DFT results

With SevenNet-0 (machine-learned potential), we obtain for cubic Ca₆SnO₈ in Fm3̄m a lowest q = 0 optical phonon frequency ν_opt (minus sign if imaginary) of 119.8 cm-1.
With PBEsol, we obtain for orthorhombic Cr₃GaB₄ in Pmmm (+3.6% biaxial strain in the (001) plane) a unit cell dimension a of 3.019 Å, a b-axis length of 3.034 Å, a length of lattice vector c of 7.864 Å, a mass per unit volume of 6.200 g cm⁻³, a mean nearest-neighbour distance of 1.960 Å and a perpendicular strain ε⊥ along the (001) normal of -2.379 %.
Calculations on monoclinic InGa₅N₆ in Cm (+4.5% biaxial strain in the (001) plane) with PBEsol yield a computed minimum direct band gap of 0.796 eV.
With PET-OMat-S (machine-learned potential), we obtain for orthorhombic Ga₂AlNP₂ in Imm2 a bulk modulus K of 97 GPa.
Calculations on tetragonal BaMnPAs in I4/mmm (at 0.5 GPa) with MACE-MPA-0 (machine-learned potential) yield a cell volume per atom of 21.7 Å³ per atom.
With r2SCAN, we obtain for WMoN in P2/m (+3% shear strain between [010] and [100]) a density of electronic states g(E) within roughly 0.2 eV on either side of the Fermi level of 0.536 states/eV per atom, an E_strained − E_unstrained of 3.498 meV per atom and a stress in shear of 2.974 GPa.
Calculations on orthorhombic ordered Ge₀.₅Si₀.₅O₂ in Cmmm with WC yield a cell volume per atom of 8.6 Å³ per atom.
Calculations on tetragonal Sr₂BiTaO₆ in P4/mmm with PBE yield a unit cell dimension a of 4.277 Å, a length of lattice vector c of 8.563 Å, a mass per unit volume of 7.011 g cm⁻³ and a mean nearest-neighbour distance of 2.248 Å.
Experimentally, CdS (F-43m) has a highest zone-centre phonon of 246 cm⁻¹ (film, 4.1 nm, 100 K, in situ resonant Raman). With revPBE+D3, we obtain for zinc-blende CdS in F-43m (+0.75% uniaxial strain along [111]) (remark: without LO-TO splitting) a top zone-centre optical mode of 248 cm-1.
Calculations on orthorhombic SrEu₂As₄ in Fdd2 with PBE+U yield a unit cell dimension a of 14.80 Å, a b-axis length of 17.92 Å and a length of lattice vector c of 6.010 Å.
Calculations on hexagonal CaHgBi in P6̄2m with MACE-MPA-0 (machine-learned potential) yield a cell volume per atom of 30.9 Å³ per atom.
Calculations on trigonal Sn₂Pt₂SSe₇ in P3m1 with PBEsol (remark: doubtful: it includes the strain energy of another functional's geometry) yield a ΔHf of -0.34 eV atom⁻¹.
Measurements on SrF2 (Fm-3m) find a formation enthalpy of -1216.3 kJ/mol, or -4.202 eV/atom (298 K). With r2SCAN, we obtain for strontiofluorite (strontium difluoride) a ΔHf of -4.23 eV atom⁻¹.
With PET-OMat-S (machine-learned potential), we obtain for hexagonal LaCeBr₆ in P6̄ (+2% uniaxial strain along [11-20], other dimensions held) an E_strained − E_unstrained of 1.238 meV per atom and a longitudinal stress in uniaxial tension (+) or compression (−) of 0.587 GPa.
As measured, Cu2ZnGeSe4 (tetragonal) at ambient pressure has a band gap of 1.63 eV. With SCAN, we obtain for stannite-type CZGeSe (at 4 GPa) a computed energy gap of 0.17 eV.
Calculations on rhombohedral Mn₃SnN in R3̄m (+0.5% biaxial strain in the (0001) plane) with PET-OMat-S (machine-learned potential) (remark: doubtful) yield an E_strained − E_unstrained of 0.279 meV per atom and a mean in-plane normal stress in the tension-positive convention of 0.558 GPa.
With r2SCAN+SOC, we obtain for MgSnSiO5 in Amm2 (+0.8% uniaxial strain along [001]) an electron effective mass of 0.38 m₀.
With LAK, we obtain for tetragonal BiGaO₃ in I4/mcm (at 9 GPa) a computed minimum direct band gap of 2.216 eV.
Calculations on orthorhombic HfTi₂VS₈ in Pmmm (-2% biaxial strain in the (100) plane) with PBE (remark: doubtful: the average over energy may be far from the value at the Fermi level itself, and can even change the other way) yield a density of electronic states g(E) within roughly 0.4 eV on either side of the Fermi level of 0.385 states/eV per atom and a spin polarization near the Fermi level of 57.62 %.
When SiO2 (P42/mnm) at ambient pressure is measured, the highest zone-centre phonon is 966.2 cm⁻¹ (Raman). Calculations on hexagonal silicon(IV) oxide in P6₃22 (at 4 GPa) with PBEsol+D3(BJ) (remark: without LO-TO splitting) yield a top zone-centre optical mode of 1307 cm-1.
Calculations on tetragonal lithium indate in I4₁/amd (+2.4% biaxial strain in the (001) plane, other dimensions held) with PET-OMAD-S (machine-learned potential) yield an E_strained − E_unstrained of 11.83 meV per atom and a mean in-plane normal stress in the tension-positive convention of 6.662 GPa.
With PBEsol, we obtain for tetragonal Ca₃AlNbO₇ in I4mm a hole effective mass mh* harmonically averaged over directions of 1.287 m₀.
Calculations on HfTiN2 in P4/mmm (on the lattice of HfZrN2) with PBEsol yield a density of electronic states g(E) within roughly 0.2 eV on either side of the Fermi level of 0.466 states/eV per atom, an average vF of 6.634 10⁵ m/s, a polycrystalline shear modulus in the Voigt-Reuss-Hill approximation of 139.9 GPa, a modulus of elasticity (Hill average) of 334.3 GPa, a C11 of 369.5 GPa and a C12 of 96.53 GPa.
With PBE, we obtain for an ultrathin sheet of lead monoselenide (+1.2% biaxial strain in its plane) a hole effective mass mh* harmonically averaged over directions of 0.145 m₀, an E_strained − E_unstrained of 2.846 meV per atom and an average in-plane stress (tensile positive) of 0.804 N/m.
Calculations on NaBaV2F11 in I4/m with PBE+U yield a ΔHf of -3.19 eV atom⁻¹.
Calculations on MgHgS2 in R3m with PET-MAD-S 1.6 (machine-learned potential) (remark: without LO-TO splitting) yield a top zone-centre optical mode of 332 cm-1.
With rev-vdW-DF2, we obtain for trigonal manganous iodide in P3̄m1 (remark: not the ground state) a cell volume per atom of 32.9 Å³ per atom.
Calculations on monoclinic MgH₄ZnO₄ in P2/m with MACE-MPA-0+D3(BJ) (machine-learned potential) (remark: without LO-TO splitting) yield a top zone-centre optical mode of 3736 cm-1.
With rSCAN, we obtain for cubic Rb₂BiNbO₆ in Fm3̄m an electron effective mass of 0.23 m₀.
With PBE, we obtain for tetragonal RuCuAl₂ in P4mm a density of electronic states g(E) within roughly 0.4 eV on either side of the Fermi level of 0.334 states/eV per atom.
Calculations on an ultrathin sheet of molybdic anhydride (-0.8% biaxial strain in its plane) with HSE06 yield a computed minimum direct band gap of 3.966 eV.
Calculations on Zn2GaSc3O8 in R-3m with HSEsol yield a computed energy gap of 4.65 eV.